Simulation summary

compound & space group & system & experimental value & method & remark & result \\
\hline
NbWSe$_{2}$Te$_{2}$ & P3m1 & - & - & r2SCAN+rVV10 & without LO-TO splitting & highest Γ-point phonon frequency 291 1/cm \\
Ti4ZnC2P & P-6m2 & - & - & optB86b-vdW & - & E$_{form}$ -0.8 eV atom⁻¹ \\
Cr$_{4}$In & P-1 & - & - & MACE-MPA-0 (machine-learned potential) & - & volume 14 Å³ per atom \\
ilmenite-type MgGeO$_{3}$ & - & +3% biaxial strain in the (10-10) plane, other dimensions held & unstrained MgGeO3 (R-3): highest zone-centre phonon = 722 cm⁻¹ (powder, Raman and infrared spectroscopy) & PBEsol & without LO-TO splitting & highest Γ-point phonon frequency 646 1/cm \\
ordered Mg$_{0.75}$Hg$_{0.25}$S & P-43m & - & - & vdW-DF-cx & - & average electron effective mass 0.21 mₑ \\
Sr3CaSO3 & Pm-3m & - & - & r²SCAN & - & orientationally averaged effective hole mass (harmonic average) 0.824 mₑ; highest zone-center phonon frequency of the computed cell 360.6 1/cm \\
Mg4RhPd2Au & R-3m & +2% uniaxial strain along [0001], other dimensions held & - & r²SCAN & - & mean nearest-neighbour (NN) spacing 2.725 angstrom; smallest first-neighbour distance of rhodium 2.717 angstrom; distance from Rh to its farthest first-shell neighbor 2.722 angstrom \\
BaAl4GeSi2 & P4/mmm & - & - & PBEsol & - & volume 21 Å³ per atom \\
ordered AlAs$_{0.2}$Sb$_{0.8}$ & R3m & - & - & r²SCAN & - & lowest zone-center optical phonon frequency (negative if imaginary) 40.88 1/cm \\
MoPdNi4 & F-43m & - & - & AM05 & doubtful: it includes the strain energy of another functional's geometry & E$_{form}$ -0.1 eV atom⁻¹ \\
Hg2SnPbAs4 & I-42m & - & - & PBEsol & - & volume 29 Å³ per atom \\
ScGaAlN$_{3}$ & P3m1 & +1.5% biaxial strain in the (0001) plane, other dimensions held & - & PET-MAD-S 1.6 (machine-learned potential) & - & ΔE vs. the undeformed cell 8.177 meV/atom; average in-plane stress (σ$_{xx}$ + σ$_{yy}$)/2 (tensile > 0) 8.807 GPa \\
MoFe$_{2}$Rh & I4/mmm & - & - & MACE-MPA-0 (machine-learned potential) & - & C$_{44}$ 127.4 GPa; polycrystalline Poisson's ratio ν (Hill average) 0.309; longitudinal wave velocity of the polycrystalline aggregate 5.593 km s⁻¹; polycrystalline shear wave velocity 2.940 km s⁻¹; Debye temperature from elastic constants 415.6 K \\
Ta$_{4}$Pd$_{5}$Pt & Cmmm & - & - & r²SCAN & - & E$_{form}$ -0.4 eV atom⁻¹ \\
AgAlS2 & P3m1 & +0.5% biaxial strain in the (10-10) plane & unstrained AgAlS2 (P3m1): volume = 18.14 Å³/atom (diffraction) & SCAN+rVV10 & - & volume 18 Å³ per atom \\
ordered In$_{0.5}$Ga$_{0.5}$Sn & P4/mmm & - & - & r²SCAN & - & volume 25 Å³ per atom \\